calcite-type vanadium borate by DFT-PBE → c lattice constant 14.663 angstrom [lab value: a = 4.573, c = 14.32 Å (diffraction)]
cubic zirconium nitride by rVV10 → V/N 12 Å^3/atom [lab value: volume 11.99 Å³/atom (diffraction)]
barium manganite [P63mc] by DFT-PBE (remark: without LO-TO splitting) → ω_max(Γ) 645 cm⁻¹ [lab value: highest zone-centre phonon 663 cm⁻¹ (polycrystal, 300 K, infrared reflectivity)]
double perovskite NbAlCa2O6 by B3LYP → ion-clamped dielectric constant 4.00
karrooite (magnesium dititanate) [Cmcm] by vdW-DF-cx → single-crystal elastic constant C33 253 GPa, single-crystal elastic constant C44 78.2 GPa, single-crystal elastic constant C66 50.7 GPa
huebnerite manganese tungstate by RPBE → formation energy -1.9 eV atom⁻¹ [lab value: formation enthalpy -1305 kJ/mol, or -2.254 eV/atom (monoclinic, 298 K)]
CdCl2-type cobalt chloride by rev-vdW-DF2 → V/N 20 Å^3/atom [lab value: volume 21.09 Å³/atom (diffraction)]
Cd2SrSb2 [P-3m1] by r2SCAN+D4 → cell parameter a 4.731 angstrom, c lattice constant 7.832 angstrom [lab value: a = 4.709, c = 7.822 Å (diffraction)]